compound; space group; system; theory; volume per atom [Å³/atom]; measured
monoclinic F1 Li4 Mn3 O6; C2/m, #12; -; PBE+U; 9.3; -
PdPt3Ge4; Pm; -; r2SCAN meta-GGA; 16.4; -
tetragonal Al1 B2 In1 Sb4; P-4m2, #115; -1% biaxial strain parallel to (110); PET-OMat-S (machine-learned potential); 25.0; -
monoclinic hafnium cobalt nickel silicide (Hf3Co4Ni2Si6); C2/m, #12; -; PET-OMat-S (machine-learned potential); 13.4; -
trigonal indium gallium nitride (In2GaN3); P3m1, #156; -1.5% biaxial strain parallel to (0001); PET-OMat-S (machine-learned potential); 14.3; -
hexagonal zirconium aluminum carbide (Zr3Al3C5); P63/mmc, #194; 1.5 GPa; DFT (PBEsol); 11.9; -
TiNbAlC; P-3m1; -1.5% biaxial strain in the (0001) plane; PET-MAD-S 1.6 (machine-learned potential); 13.9; -
trigonal Hg2 S1 Se1; P3m1, #156; -2.25% biaxial strain parallel to (0001); Stillinger-Weber (force field); 25.9; -
orthorhombic zirconium niobium nitride (Zr2NbN3); Immm, #71; -; DFT (PBE); 11.7; -
monoclinic C8 Si7 Sn1; Pm, #6; -; DFT (PBE); 11.2; -
tetragonal tin silicide (SnSi3); P-4m2, #115; -; DFT-LDA; 22.5; -
monoclinic tantalum niobium nitride (TaNb3N4); Pm, #6; uniaxially strained by +0.5% along [010]; DFT (PBE); 13.1; -
In5GaSb6; C2/m; at 1 GPa; r2SCAN meta-GGA; 27.0; -
LaTiO3; P3m1; -; DFT (PBE); 13.5; LaTiO3 (Pm-3m): volume 12.05 Å³/atom (diffraction)
monoclinic nickel palladium germanide (NiPd3Ge4); Pm, #6; -1.2% biaxial strain parallel to (001); MACE-MPA-0 (machine-learned potential); 15.6; -
CdZn3SeTe3; P3m1; at 3 GPa; DFT (PBEsol); 26.5; -
orthorhombic H1 I1 Li2 O1; Pnma, #62; -; DFT (PBEsol); 18.7; volume 19.12 Å³/atom (diffraction)
orthorhombic Ba2SmCu3O7; -; -3% biaxial strain parallel to (001); DFT (PBEsol); 12.6; unstrained Ba2SmCu3O7 (Pmmm): volume 13.57 Å³/atom (diffraction)
cubic Ge3 N4; I-43d, #220; -; DFT (PBE); 11.7; -
monoclinic hafnium titanium nickel silicide (HfTi2NiSi4); Pm, #6; -; PET-OMat-S (machine-learned potential); 15.4; -
FeCoB2; P21/m; +1.2% biaxial strain in the (010) plane; DFT (PBEsol); 7.7; -
hexagonal Lu-Co-In compound Lu2CoIn3; P63/mmc, #194; uniaxially strained by +2.4% along [0001]; DFT (PBEsol); 20.9; -
chalcopyrite MgSiN2; -; uniaxially strained by +1.6% along [001]; r2SCAN meta-GGA; 10.6; -
Ag6GaSn; Pmm2; +3% biaxial strain in the (001) plane; DFT (PBEsol); 17.7; -
stannite-type Cu2CdSnS4; -; -1.2% biaxial strain parallel to (001); r2SCAN meta-GGA; 21.0; -
monoclinic Cd4 Mg3 Se1 Te6; Cm, #8; -; PBEsol+D3; 31.7; -
trigonal As1 B1 Ga1 P1; P3m1, #156; -2.4% biaxial strain parallel to (0001); r2SCAN meta-GGA; 16.2; -
orthorhombic B1 Ga2 P3; Imm2, #44; 5 GPa; DFT (PBEsol); 16.1; -
Pb2HfSnO6; Fm-3m; -; DFT (PBE); 14.1; -
Ge3Si; P-4m2; -2% biaxial strain in the (100) plane; GFN1-xTB (tight binding); 23.2; -
vacancy-ordered double perovskite Rb2SeBr6; Fm-3m; -; PET-MAD-S 1.6 (machine-learned potential); 33.5; -
rhombohedral cobalt nickel silicide (Co3NiSi8); R-3m, #166; -; DFT (PBE); 13.1; -